{"compound": "monoclinic Pb7Cu2O8Br2", "space_group": "Cm", "method": "r2SCAN+rVV10", "cell volume per atom [Å3/atom]": 20}
{"compound": "rhombohedral Rb3LaI2Br4", "space_group": "R-3m", "method": "HSEsol", "cell volume per atom [Å3/atom]": 42}
{"compound": "cubic LiTl2ScCl6", "space_group": "Fm-3m", "method": "r2SCAN+rVV10", "cell volume per atom [Å3/atom]": 24}
{"compound": "rhombohedral CsLuO2", "space_group": "R-3m", "method": "DFT (r2SCAN)", "cell volume per atom [Å3/atom]": 18}
{"compound": "rhombohedral MgCdTe2", "space_group": "R3m", "method": "DFT (r2SCAN)", "cell volume per atom [Å3/atom]": 35}
{"compound": "HoZrN2", "space_group": "R-3m", "method": "DFT (r2SCAN)", "cell volume per atom [Å3/atom]": 13}
{"compound": "B8O11Cl2", "space_group": "Cmc21", "method": "DFT (r2SCAN)", "cell volume per atom [Å3/atom]": 9}
{"compound": "tetragonal indium antimonide (InSb)", "space_group": "P4/nmm", "method": "DFT (r2SCAN)", "cell volume per atom [Å3/atom]": 30, "experiment": "InSb (F-43m): volume = 33.98 Å³/atom (diffraction)"}